Simulation summary

crystal & symmetry & case & method & remark & result & lab value \\
\hline
Ti6IrNi & Pm-3, no. 200 & - & DFT (PBEsol) & - & volume per atom 14.8 Å³/atom & - \\
ScHI2 & R3m, no. 160 & - & DFT (PBEsol) & - & electron effective mass m* 1.03 mₑ & - \\
Sc2Y2GaN5 & R-3m, no. 166 & - & DFT (PBEsol) & - & volume per atom 12.0 Å³/atom & - \\
NaAuTe & P6_3/mmc, no. 194 & - & DFT-LDA & - & elastic stiffness constant C44 9.05 GPa; ν_VRH 0.339; isotropic aggregate VP 2.857 km s⁻¹; shear sound speed (polycrystalline) 1.409 km s⁻¹; θD^el 162.4 K & - \\
C16H16N2O4 & P-1, no. 2 & - & HISS & - & computed smallest direct gap 5.247 eV & - \\
D022 VPt3 & I4/mmm & spins alternating (001) planes & DFT (PBEsol) & - & unit-cell parameter a 3.844 angstrom; unit cell dimension c 7.793 angstrom; ρ 18.35 g cm⁻³; mean nearest-neighbour distance 2.718 angstrom & VPt3 (I4/mmm): a = 3.846, c = 7.796 Å \\
Cs2LaInI6 & P4/mmm, no. 123 & - & r2SCAN+D3(BJ) & doubtful: it includes the strain energy of another functional's geometry & heat of formation -1.67 eV per atom & - \\
Hg2STe & Pmc21 & on the lattice of Pb2STe & HLE17 & - & computed band gap 0.35 eV & - \\
Ti3Nb2V2N7 & R3m & at 5 GPa & DFT (r2SCAN) & - & density of electronic states g(E) within roughly 0.4 eV on either side of the Fermi level 0.560 states/eV per atom & - \\
AgAlSTe & I212121 & - & PET-OMat-S (machine-learned potential) & - & heat of formation -0.53 eV per atom & - \\
Pt2Cu3Au3 & Pm & Pm order with 43% unlike pairs & DFT-LDA & doubtful: it includes the strain energy of another functional's geometry & heat of formation 0.03 eV per atom & - \\
YSc6InN8 & C2/m & +2% biaxial strain in the (001) plane & DFT (PBEsol) & - & electron effective mass m* 0.26 mₑ & - \\
TiNi2 & Immm, no. 71 & on the lattice of VNi2 & AM05 & - & density of electronic states g(E) within roughly 0.2 eV on either side of the Fermi level 0.725 states/eV per atom; Fermi-surface average of vF 3.640 10⁵ m/s & - \\
Fe3Pd3Pt2Ni2 & Pm, no. 6 & - & DFT (PBEsol) & - & unit-cell parameter a 6.538 angstrom; cell length b 2.694 angstrom; unit cell dimension c 7.566 angstrom; ρ 12.62 g cm⁻³; mean nearest-neighbour distance 2.515 angstrom; interaxial angle β in the conventional cell 101.0 degrees & - \\
WCoPt6 & Fmmm, no. 69 & on the lattice of WCoNi6 & DFT (PBEsol) & - & density of electronic states g(E) within roughly 0.2 eV on either side of the Fermi level 0.764 states/eV per atom & - \\
W2Ir3Pt3 & P-6m2, no. 187 & - & SevenNet-l3i5 (machine-learned potential) & without LO-TO splitting & maximum zone-center phonon frequency (no LO-TO splitting) 185 cm-1 & - \\
NbP2 & C2/m & +1% biaxial strain in the (001) plane & DFT (r2SCAN) & - & unit-cell parameter a 8.960 angstrom; cell length b 3.327 angstrom; unit cell dimension c 7.537 angstrom; ρ 5.259 g cm⁻³; mean nearest-neighbour distance 2.471 angstrom; minimum first-shell distance around P 2.205 angstrom & unstrained NbP2 (C2/m): density = 5.392 g/cm³ (X-ray) \\
MnTiF6 & R-3 & - & RPA@PBEsol & doubtful: it includes the strain energy of another functional's geometry & heat of formation -3.16 eV per atom & - \\
IrRh2Co2Pt3 & Fmmm, no. 69 & - & MACE-MPA-0 (machine-learned potential) & - & Hill shear modulus 128.8 GPa; VRH Young's modulus 332.1 GPa; ν_VRH 0.289; isotropic aggregate VP 5.183 km s⁻¹; shear sound speed (polycrystalline) 2.822 km s⁻¹; θD^el 387.6 K & - \\
Ga3N2As & R32, no. 155 & - & hybrid DFT (HSE06) & - & computed smallest direct gap 2.728 eV; directional harmonic mean hole mass ⟨1/mh*⟩⁻¹ 1.649 mₑ & - \\
HfFe2B2 & I4/mmm, no. 139 & - & DFT-LDA & - & density of electronic states g(E) within roughly 0.4 eV on either side of the Fermi level 0.722 states/eV per atom; maximum local spin moment 1.065 μ_B & - \\
Pt2Ni3Sn4 & P3m1, no. 156 & - & r2SCAN-L & - & heat of formation -0.33 eV per atom & - \\
CoPdNi4 & C2/m, no. 12 & - & EAM (force field) & - & compression modulus 167 GPa & - \\
Cu2HfTe3 & C2/m & - & hybrid DFT (HSE06) & - & computed band gap 0.69 eV & - \\
Al3B4N7 & R3m, no. 160 & +1% uniaxial strain along [11-20] & DFT (r2SCAN) & - & electron effective mass m* 0.42 mₑ & - \\
CoPt2Fe & P4/mmm, no. 123 & - & DFT (PBEsol) & - & density of electronic states g(E) within roughly 0.2 eV on either side of the Fermi level 0.942 states/eV per atom; Fermi-surface average of vF 3.543 10⁵ m/s; spin polarization around the Fermi energy -57.18 %; maximum local spin moment 2.847 μ_B; μ_orb of the most magnetic element 0.071 μ_B & - \\
C10H8N2S2 & P2_1/c, no. 14 & at 3 GPa & GW (G0W0 from r2SCAN) & - & computed smallest direct gap 4.527 eV & - \\
Ti3Te & Pm-3n, no. 223 & -1% uniaxial strain along [001] & r2SCAN+SOC & - & density of electronic states g(E) within roughly 0.2 eV on either side of the Fermi level 1.424 states/eV per atom; E_strain 0.954 meV/atom; uniaxial stress σ (positive in tension) -1.764 GPa & - \\
Pt4Ag3Sn & I4/mmm, no. 139 & -1.2% biaxial strain in the (110) plane & DFT (PBEsol) & - & reflectivity at 589 nm 57.64 %; real refractive index (589 nm) 2.664; imaginary part of the refractive index at 589 nm 3.425; real refractive index (193 nm) 1.614; imaginary part of the refractive index at 193 nm 1.676 & - \\
Fe4CoNi15 & P4/mmm & -3% uniaxial strain along [110], other dimensions held & DFT (r2SCAN) & - & magnetic moment 1.26 μ_B/atom & - \\
Mn2CoPd9 & I4/mmm & I4/mmm order with 56% unlike pairs & DFT (r2SCAN) & doubtful: it includes the strain energy of another functional's geometry & E − E(P4/mmm ordering) -3.210 meV/atom & - \\
Ru2Nb2C3 & C2/m, no. 12 & +1% biaxial strain in the (010) plane & DFT (PBEsol) & - & volume per atom 11.8 Å³/atom & - \\